Crystal; Space group; Method; Remark; E_f [eV/atom]; expt.
langasite-type Sr3Ga3TaSi2O14; -; RPBE; -; -2.5; -
Na3Si17; Fd-3m; r2SCAN+rVV10; -; 0.0; -
α-AlH3; -; r2SCAN+D4; -; -0.1; formation enthalpy -12 kJ/mol (298 K, calorimetry)
monoclinic Ba2CuTeO6; C2/m; r2SCAN+D3; -; -2.1; -
rocksalt SnTe; Fm-3m; r2SCANh; -; -0.2; formation enthalpy -59.4 kJ/mol
CsCl-type ScRu; -; HSEsol; -; -0.7; formation enthalpy -89 kJ/mol (powder, direct synthesis calorimetry)
rock-salt BaS; Fm-3m; LAK; -; -2.4; formation enthalpy -2.384 eV/atom (298 K, tabulated standard enthalpy)
monoclinic WAl4; Cm; HSE06 hybrid DFT; -; -0.2; -
tetragonal AgGaS2; -; optB88-vdW; -; -0.5; formation enthalpy -302.8 kJ/mol (298 K, EMF)
orthorhombic Tb4GaSbS9; Aea2; PBE0; -; -1.8; -
monoclinic Y2Mo4O15; P21/c; HSE06+D3; D3 may have made this false; -2.4; -
monoclinic KYbSiS4; P21; r2SCAN0; -; -1.7; -